Calculations on CsNbO3 [R3m] (using the TlNbO3 cell parameters) with HSE06 yield a calculated Eg of 4.23 eV.

Calculations on BeCl2 [I-42d] with HSE06 yield a calculated Eg of 7.91 eV.

Calculations on LiZnP [F-43m] ((111) in-plane biaxial strain of -3%, no out-of-plane cell relaxation) with HSE06 yield a calculated Eg of 1.77 eV. Measurements on unstrained LiZnP (half-Heusler, F-43m) find a band gap of 2.04 eV.

With HSE06, we obtain for Zr2VC3 [Immm] (on the lattice of Zr2TiC3) a calculated Eg of 0.00 eV.

Calculations on BeAg2PbS4 [I-4] with HSE06 yield a calculated Eg of 1.06 eV.

With DD-RSH-CAM, we obtain for La2O2Se [I4/mmm] ((001) plane strained biaxially by -1%) a calculated Eg of 3.89 eV.

With r2SCAN+D3(BJ)-ATM+SOC, we obtain for NaZnSH [R-3m] a calculated Eg of 3.41 eV.

With HSE06, we obtain for TaNi [Cmcm] a calculated Eg of 0.00 eV.

With LDA (VWN), we obtain for Ti2ZnGe3 [Amm2] (+2% biaxial strain in the (100) plane) a calculated Eg of 0.00 eV.

Calculations on VCuAs [P4/nmm] with r2SCAN yield a calculated Eg of 0.00 eV.

Calculations on PbH2CdO2Cl2 [P3m1] with HSE06 yield a calculated Eg of 3.34 eV.

With HSE06, we obtain for Ba2AuSb [Fm-3m] ((001) plane strained biaxially by +3%) a calculated Eg of 0.88 eV.

With LDA, we obtain for Ta2WO8 [Cm] a calculated Eg of 1.52 eV.

Calculations on Pd2PtSe6 [R-3] with HSE06 yield a calculated Eg of 0.00 eV.

With r2SCAN, we obtain for Al2SSeTe [Cm] (using the Ga2SSeTe cell parameters) a calculated Eg of 1.69 eV.

Calculations on LuAgSSe [R-3m] ((11-20) plane strained biaxially by -1.5%) with HSE06 yield a calculated Eg of 2.30 eV.

Calculations on ordered Hg0.4Zn0.6S0.4Te0.6 [R3m] with r2SCANh yield a calculated Eg of 0.21 eV.

With DD-RSH-CAM, we obtain for CsRbTlInO4 [P2/m] a calculated Eg of 3.42 eV.

With r2SCAN+SOC, we obtain for CsBiIn2Br6 [R3] a calculated Eg of 1.11 eV.

With HSE06, we obtain for CdHgMg5S7 [R3m] a calculated Eg of 2.30 eV.

Calculations on BaWF6 [R-3m] (using the BaPbF6 cell parameters) with B3LYP (remark: doubtful: a missing or small moment may come from starting with too little spin, or none) yield a calculated Eg of 1.72 eV.

Calculations on NbWTa2Si4 [Pmm2] with HISS yield a calculated Eg of 0.00 eV.

With HSE06, we obtain for ScInN2 [P4/nmm] a calculated Eg of 1.54 eV.

With MN12-L, we obtain for CaMgS2 [R-3m] a calculated Eg of 3.37 eV.

With r2SCAN0+SOC, we obtain for InSnTe [R-3m] a calculated Eg of 0.86 eV.

Calculations on Ti2TaAl9 [Fmmm] with PBEsol+DMFT yield a calculated Eg of 0.00 eV.

With HISS, we obtain for ordered Ba2SeBr0.5Cl1.5 [Cm] a calculated Eg of 4.52 eV.

With r2SCAN, we obtain for SnGe2Si5 [Pmm2] (-1.2% biaxial strain in the (100) plane) a calculated Eg of 0.27 eV.

Calculations on In2GaAsSb2 [P-4m2] (at 4 GPa) with HISS yield a calculated Eg of 0.90 eV.

With evGW@r2SCAN, we obtain for γ-GaSe [R3m] ([11-20], [1-100] shear strain component = +4.5%) a calculated Eg of 2.24 eV. Experimentally, unstrained GaSe (R3m) has a band gap of 2.0 eV.

With HSE06, we obtain for ScAsSe3 [P2_1/m] a calculated Eg of 1.17 eV.

Calculations on TaNbAsP [Cm] with r2SCAN+rVV10 yield a calculated Eg of 0.00 eV.